DFT results

- α-titanium, (101̄0)-plane biaxial strain: +2.4%: AM05 volume per atom 17.1 Å³/atom [expt.: unstrained Ti (P63/mmc): volume 17.64 Å³/atom (diffraction)]